At the GFN1-xTB (tight binding) level, VN in P63/mmc (-3% biaxial strain in the (0001) plane, other dimensions held) (remark: without LO-TO splitting) shows a highest zone-center phonon of 412 cm-1.

Experiment gives CdS (F-43m) a highest zone-centre phonon of 246 cm⁻¹ (film, 4.1 nm, 100 K, in situ resonant Raman). According to MS2, hawleyite (CdS) (remark: without LO-TO splitting) has a highest zone-center phonon of 231 cm-1.